Calculated properties

r2SCAN run on Sc4TiGe3 in P-31m, (10-10) surface finished: surface energy σ = 1.55 J/m2
r2SCAN run on HfNb₅S₈ in No. 6 finished: cell volume per atom = 19.9 Å^3/atom
r²SCAN+rVV10 run on Li3Ga3SiTe4Se4 in P2, (110) surface finished: surface energy σ = 0.47 J/m2
r²SCAN+rVV10 run on ZrS₂ in No. 12, face: (1 0 0) finished: A({100})/A_total from the Wulff construction = 51 %
HSE06 run on AuTaNb₂O₈ in No. 15 finished: calculated smallest direct gap = 3.06 eV, calculated Eg (with SOC) = 2.66 eV
r2SCAN run on Mg₃Cd₄S₇ in No. 173 finished: cell volume per atom = 24.1 Å^3/atom
r²SCAN+rVV10 run on AcAsS in No. 62 finished: cell volume per atom = 26.3 Å^3/atom
r²SCAN+U run on Mn₂InTaO₆ in No. 146 finished: cell volume per atom = 12.0 Å^3/atom
r²SCAN+U+rVV10 run on Fe₁₂O₁₃ in No. 1 finished: volumetric mass density = 5.62 g/cc
r2SCAN run on InNb₃O₈ in No. 11 finished: magnetic moment = 0.00 Bohr magnetons per atom
r2SCAN run on A15 Mo₃Pt in No. 223 finished: cell volume per atom = 15.5 Å^3/atom; vs measured: volume 15.50 Å³/atom (diffraction)
r²SCAN+rVV10 run on ScGaTeO₆ in No. 150 finished: volumetric mass density = 5.67 g/cc, energy relative to competing phases = 2 meV/atom, cohesive energy per atom = 5.24 eV/atom